When electron transport in AgNbO<sub>7</sub>Se<sub>2</sub> (Cmcm) is calculated with HSE06 + spin-orbit coupling, the maximum PF/τ at 300 K is 16 ×10¹⁰ W/(m K² s), the maximum PF/τ at 600 K is 31 ×10¹⁰ W/(m K² s) and the maximum PF/τ at 900 K is 46 ×10¹⁰ W/(m K² s).

When hole carriers in silicon monotelluride (Cmc2<sub>1</sub>) is calculated with HSE06 + spin-orbit coupling, the absolute Seebeck coefficient S(T = 900 K) at doping level N = 1e+18 cm⁻³ is 338 μV/K, the absolute Seebeck coefficient S(T = 900 K) at doping level N = 1e+19 cm⁻³ is 525 μV/K, the absolute Seebeck coefficient S(T = 900 K) at doping level N = 1e+20 cm⁻³ is 336 μV/K and the absolute Seebeck coefficient S(T = 900 K) at doping level N = 1e+21 cm⁻³ is 150 μV/K.

When hole carriers in ammonium metaarsenite (P2<sub>1</sub>/c) is calculated with HSE06 + spin-orbit coupling, the maximum PF/τ at 300 K is 13 ×10¹⁰ W/(m K² s), the maximum PF/τ at 600 K is 23 ×10¹⁰ W/(m K² s) and the maximum PF/τ at 900 K is 28 ×10¹⁰ W/(m K² s).

We ran HSE06 + spin-orbit coupling on InSbS<sub>4</sub> (P2/m) and found that its electrical conductivity per relaxation time σ/τ of the undoped material at 600 K is 0.00014 ×10¹⁸ per Ω m s and its electrical conductivity per relaxation time σ/τ of the undoped material at 900 K is 0.0095 ×10¹⁸ per Ω m s.

We ran HSE06 + spin-orbit coupling on electron transport in MoBi<sub>6</sub>O<sub>12</sub> (R-3) and found that its maximum power factor per unit relaxation time (PF/τ) for Seebeck magnitudes ≥ 100 μV/K at 300 K is 13 ×10¹⁰ W/(m K² s).

When electron transport in ordered Mg<sub>2</sub>Ge<sub>0.5</sub>Si<sub>0.5</sub> (P4/mmm) is calculated with r2SCAN + spin-orbit coupling (remark: The undoped crystal's own electrons and holes change the coefficient by 10 μV/K or more up to 10¹⁹ per cm³ at 600 K and up to 10¹⁹ at 900 K, and the second set's often at heavier doping and lower temperature too. Those values hang on the gap, and on giving electrons and holes the same relaxation time. r2SCAN usually makes a gap too narrow. HSE06 gives these bands a gap of 0.39 eV), the absolute Seebeck coefficient S(T = 600 K) at doping level N = 1e+18 cm⁻³ is -92 μV/K, the absolute Seebeck coefficient S(T = 600 K) at doping level N = 1e+19 cm⁻³ is -250 μV/K and the absolute Seebeck coefficient S(T = 600 K) at doping level N = 1e+20 cm⁻³ is -138 μV/K.

We ran r2SCAN meta-GGA on AlOF (Pnma) and found that its Al phonon band center is 455 cm⁻¹, its O phonon band center is 547 cm⁻¹ and its F phonon band center is 339 cm⁻¹.

When Y9In3N2 (P-3m1) is calculated with r2SCAN meta-GGA, the orientation-averaged linear CTE (1000 K) is 12.4 ppm/K and the orientation-averaged linear CTE (1300 K) is 12.5 ppm/K.

When V<sub>3</sub>GaO<sub>9</sub> (C2/c) is calculated with r2SCAN meta-GGA, the energy above the convex hull is 5 meV atom⁻¹, the cohesive energy per atom is 5.67 eV atom⁻¹ and the density ρ is 3.12 g/cc.

We ran r2SCAN meta-GGA on YCoC (P42/mmc) (at 300 K) and found that its median free path of the heat carriers is 53 nm, its median speed of heat-carrying phonons is 2.8 km/s and its median lifetime of the phonons responsible for heat conduction is 21 ps.

We ran r2SCAN meta-GGA on wurtzite-stannite HgCu<sub>2</sub>SiSe<sub>4</sub> and found that its isotropic average of the static dielectric tensor is 15.1, its mean polar optical phonon energy is 16 meV and its mean phonon frequency is 20 meV.

When tin(IV) selenide (Fd-3m) is calculated with r2SCAN and r2SCAN+rVV10, the high-frequency relative permittivity is 8.39, the ionic permittivity is 6.83, the refractive index (RI) is 2.90, the optical birefringence is 0.000, the below-gap reflectance is 0.237 and the electronic polarizability α<sub>e</sub> is 13.5 Å³ per formula unit. Experimentally, SnSe2 (CdI2 type, P-3m1) has a size of the birefringence of 0.38 (single crystal, at 1000 nm). Experimentally, SnSe2 (P-3m1) has an electronic permittivity of 10.7 (in the basal plane) and a refractive index of 3.26 (at 589 nm, middle principal value).

We ran r2SCAN+rVV10 on AlRbSe<sub>2</sub> (Fddd) (at 300 K) and found that its median speed of heat-carrying phonons along the highest-κ direction is 2.1 km/s and its median relaxation time of heat-carrying phonons along the highest-κ direction is 1.9 ps.

We ran HSE06 + spin-orbit coupling on electron transport in AuSb<sub>2</sub>S<sub>2</sub> (P2<sub>1</sub>/m) and found that its absolute Seebeck coefficient S(T = 600 K) at doping level N = 1e+18 cm⁻³ is 3 μV/K, its absolute Seebeck coefficient S(T = 600 K) at doping level N = 1e+19 cm⁻³ is 3 μV/K, its absolute Seebeck coefficient S(T = 600 K) at doping level N = 1e+20 cm⁻³ is 3 μV/K and its absolute Seebeck coefficient S(T = 600 K) at doping level N = 1e+21 cm⁻³ is 2 μV/K.

When CaSn3S4 (Pm) is calculated with r2SCAN+rVV10 and r2SCAN, the stiffness coefficient c<sub>11</sub> is 64.8 GPa, the stiffness coefficient c<sub>12</sub> is 41.1 GPa, the stiffness coefficient c<sub>13</sub> is 19.7 GPa, the stiffness coefficient c<sub>22</sub> is 91.0 GPa, the stiffness coefficient c<sub>23</sub> is 16.8 GPa and the stiffness coefficient c<sub>33</sub> is 92.1 GPa.

When Ni3TeO6 (R3) is calculated with r2SCAN+U, the phonon free energy at 50 K is 70 meV atom⁻¹, the phonon free energy at 100 K is 69 meV atom⁻¹, the phonon free energy at 200 K is 62 meV atom⁻¹, the phonon free energy at 298 K is 48 meV atom⁻¹, the phonon free energy at 600 K is -30 meV atom⁻¹ and the phonon free energy at 1000 K is -190 meV atom⁻¹.